According to r2SCAN+rVV10, Sr3In2P4 (strontium indium phosphide) (space group Pnnm, #58) has a calculated density of 4.27 g/cm³, a signed distance to the hull of all other phases (positive above) of -12 meV per atom and an atomisation energy per atom of 3.84 eV per atom. Experimentally, Sr3In2P4 (Pnnm) has a density of 4.28 g/cm³ (orthorhombic, X-ray density).
According to HSE06 hybrid DFT, LaInO3 (lanthanum indium oxide) (space group R3c, #161) has a V/N of 14.3 A^3/atom. In experiments on LaInO3 (Pnma), the volume is 13.97 Å³/atom (295 K, diffraction).
According to phonons alone in PBEsol, at 300 K, Lu2ScNiC4 (lutetium scandium nickel carbide) (space group Immm, #71) has a 300 K mean free path of conduction electrons of 5.3 nm.
At the r2SCAN meta-GGA level, Th3C2As (space group P-3m1, #164) shows a net spin moment of 0.00 μ_B/atom.
At the r2SCAN, of the electrons alone, at long wavelengths level, SrBi2Te4 (space group R-3m) shows a birefringence δ of 0.695 and a refraction index of 3.699.
According to r2SCAN with independent particles and HSE06's gap, at long wavelengths, Na2SnI4 (space group Fmmm) (gap: HSE06, wavelength: 589, thickness: 500) has an independent-particle refractive index in the long-wavelength limit of 2.23 and a Δn(ω→0) in the IPA of 0.136.
At the r2SCAN+rVV10 level, CsSnH2F3 (space group C2/m) shows a peak separation of the ¹¹⁹Sn quadrupole doublet of 4.61 mm/s.
At the r2SCAN meta-GGA level, InPb3S3Br (space group P3m1, #156) shows a calculated density of 6.51 g/cm³, a signed distance to the hull of all other phases (positive above) of 41 meV per atom and an atomisation energy per atom of 3.30 eV per atom.
According to r2SCAN+rVV10, HBO2 (metaboric acid) (space group P2_12_12_1, #19) has a calculated density of 2.64 g/cm³, a signed distance to the hull of all other phases (positive above) of 20 meV per atom and an atomisation energy per atom of 5.60 eV per atom. Experiment gives HBO2 (cubic, P-43n) a density of 2.487 g/cm³ (single crystal).
According to GGA-PBE, La2YbPd2 intermetallic (space group Cmmm, #65) has a ΔHf of -0.65 eV per atom.
According to r2SCAN, averaged at 300 K, Ba2BiTaO6 (space group C2/m) has a direction-averaged hole mass of 0.45 m₀.
According to r2SCAN+rVV10, TeCl2 (tellurium(II) chloride) (space group C2, #5) has a V/N of 28.7 A^3/atom.
At the r2SCAN meta-GGA level, MgAuIn (space group P-62m) shows a net spin moment of 0.00 μ_B/atom.
According to HSE06 hybrid DFT, Li2TiS3 (lithium titanium sulfide) (space group Fddd, #70) has a calculated direct gap Eg^dir of 1.59 eV.
At the r2SCAN meta-GGA level, ZrNb intermetallic (space group P4/nmm, #129) shows a V/N of 20.6 A^3/atom.
According to r2SCAN meta-GGA, ScP (scandium monophosphide) (space group P-6m2, #187) has a calculated density of 3.22 g/cm³, an atomisation energy per atom of 5.06 eV per atom and a total DOS at the Fermi energy of 0.073 per eV per atom. In experiments on ScP (Fm-3m), the cohesive energy is 1062 kJ/mol (heats of formation). In experiments on ScP (NaCl type, Fm-3m), the density is 3.365 g/cm³ (powder, x-ray density).
At the r2SCAN, for the best-conducting or the mean polarisation level, BaPtAl intermetallic (space group P2_13, #198) shows a lowest plasmon energy for the electric field along the most conductive direction or averaged over directions of 10.12 eV.
According to r2SCAN meta-GGA, SrHgCd intermetallic (space group P6_3/mmc, #194) has a calculated density of 7.67 g/cm³, an atomisation energy per atom of 1.58 eV per atom and a total DOS at the Fermi energy of 0.605 per eV per atom.
According to r2SCAN+rVV10, rhombohedral bismuth(III) iodide has an electron band mass of 0.83 m₀.
At the r2SCAN meta-GGA level, Nb3Re (space group Fm-3m) shows an intrinsic resistivity at 300 K of 6.5 μΩ·cm.
At the r2SCAN meta-GGA level, Sc3SnN (scandium tin nitride) (space group Pm-3m, #221) shows an electrical resistivity due to phonon scattering at 300 K in the direction of highest conductivity, calculated with r²SCAN of 33.23 μΩ·cm, a maximum-to-minimum directional resistivity ratio from the r²SCAN functional of 1, a r2SCAN electron-phonon resistivity at 77 K in the Ziman approximation of 3.75 μΩ·cm, a temperature coefficient of resistivity (TCR) due to electron-phonon scattering at 300 K, calculated with r2SCAN of 0.39 % per K, a τ_Drude(300 K) of 10.7 fs and an intraband plasma energy at the r2SCAN level of 3.71 eV.
According to r2SCAN meta-GGA, Ru2Ir7C (space group P-3m1) has a 58.4 nm reflectivity calculated with time-dependent DFT of 32.0 %, a 30.4 nm reflectivity calculated with time-dependent DFT of 2.37 %, an absorption length at 58.4 nm (TDDFT) of 3.6 nm and an absorption length at 30.4 nm (TDDFT) of 14.4 nm.
According to Boltzmann equation in PET-MAD, on a structure that the potential relaxed and DFT didn't, CaAl2S4 (calcium thioaluminate) (space group I422, #97) (temperature: 300) has a coherence fraction κC/κL at 300 K (MLIP, BTE) of 9 %, a fraction of the scattering of heat-carrying phonons arising from four-phonon (4ph) processes at 300 K in a Boltzmann transport calculation with a machine learning interatomic potential (MLIP) of 19 % and a MLIP-BTE mean free path Λ50 at 50% thermal conductivity accumulation at 300 K of 5.2 nm.
According to r2SCAN+rVV10, NaBSe3 (space group Cc, #9) has a V/N of 23.5 A^3/atom.